Calculated properties

Task: estimate the BLYP result for YScGaN3 (Imm2).
Answer: volume 13 Å³/atom

Task: estimate the DFT-PBEsol result for zinc-blende tin carbide (under uniaxial strain of -1.6% in the [110] direction).
Answer: volume 16 Å³/atom

Task: estimate the SevenNet-l3i5+D3(BJ) (machine-learned potential) result for BaPbTiSnO6 (P42/mmc).
Answer: volume 13 Å³/atom

Task: estimate the DFT-PBEsol result for CoPd2Si6 (Immm).
Answer: volume 15 Å³/atom

Q: What does DFT-PBE give for tetragonal hafnium dioxide (under uniaxial strain of -0.5% in the [001] direction)?
A: The volume is 11 Å³/atom.
When unstrained HfO2 (P21/c) is measured, the volume is 11.53 Å³/atom (diffraction).

Task: estimate the DFT-PBEsol result for CuZr (Pm-3m) (under uniaxial strain of +1% in the [110] direction).
Answer: volume 17 Å³/atom

Task: estimate the CHGNet 0.3.0 (machine-learned potential) result for MgLa2TiO6 (P21/c) (3 GPa).
Answer: volume 12 Å³/atom
Experimentally, MgLa2TiO6 (P21/c) at ambient pressure has a volume of 12.10 Å³/atom (diffraction).

Task: estimate the DFT-PBEsol result for zincite (zinc(II) oxide) (under biaxial strain of -0.75% in the (0001) plane).
Answer: volume 12 Å³/atom
Measurements on unstrained ZnO (P63mc) find a volume of 11.90 Å³/atom (293 K, diffraction).

Task: estimate the SevenNet-l3i5 (machine-learned potential) result for MoSnS2Te2 (Imm2).
Answer: volume 29 Å³/atom

Task: estimate the PET-OMAD-S (machine-learned potential) result for MgCdSSe (R3m).
Answer: volume 20 Å³/atom

Task: estimate the DFT (r2SCAN) result for In7GaAs8 (Pm) (-2.25% biaxial strain in the (001) plane).
Answer: volume 27 Å³/atom

Task: estimate the PET-MAD-S 1.6 (machine-learned potential) result for PdAg2ZnAl4 (Amm2) (under biaxial strain of +1.6% in the (010) plane).
Answer: volume 16 Å³/atom

Task: estimate the PET-OMAD-S (machine-learned potential) result for SrMgSi (P4/nmm).
Answer: volume 25 Å³/atom

Q: What does MACE-MPA-0 (machine-learned potential) give for Na9Ga4 (Cmcm)?
A: The volume is 27 Å³/atom.

Q: What does DFT-PBEsol give for CdZn3O4 (R3m)?
A: The volume is 13 Å³/atom.

Q: What does DFT-PBE give for rock-salt TiN (Fm-3m)?
A: The volume is 10 Å³/atom.
When it is measured, the volume is 9.49 Å³/atom (diffraction).

Task: estimate the PET-MAD-S 1.6 (machine-learned potential) result for pentaniobium trisilicide (P63/mcm) (under biaxial strain of -3% in the (11-20) plane).
Answer: volume 16 Å³/atom
Experimentally, unstrained Nb5Si3 (I4/mcm) has a volume of 15.91 Å³/atom (diffraction).

Task: estimate the MACE-MPA-0 (machine-learned potential) result for Ga3Al3N5P (Cm).
Answer: volume 13 Å³/atom

Q: What does DFT-PBEsol give for LaYV2O6 (P-3m1) (ferromagnetic (0001) planes stacked antiferromagnetically)?
A: The volume is 13 Å³/atom.

Q: What does SevenNet-l3i5 (machine-learned potential) give for copper gallium oxide (P3m1)?
A: The volume is 12 Å³/atom.
Experiment gives CuGaO2 (R-3m) a volume of 11.32 Å³/atom (diffraction).

Q: What does PBE+D3(BJ) give for CdIn2GeO4 (P-3m1)?
A: The volume is 15 Å³/atom.

Q: What does Stillinger-Weber (force field) give for Zn3SeTe2 (P3m1) (under biaxial strain of +1% in the (0001) plane)?
A: The volume is 27 Å³/atom.

Q: What does DFT-PBE give for Ba6In5N (R-3c)?
A: The volume is 37 Å³/atom.
Experiment gives it a volume of 35.98 Å³/atom (293 K, diffraction).

Q: What does MACE-MPA-0 (machine-learned potential) give for HfTiSn2O8 (P3m1)?
A: The volume is 29 Å³/atom.